DFT results

Formula  Space group  lab value  Functional  a [angstrom]  Lattice parameter c [angstrom]
tetragonal Na2Ti2Sb2O  I4/mmm, #139  a = 4.144, c = 16.561 Å  vdW-DF2  4.247  16.884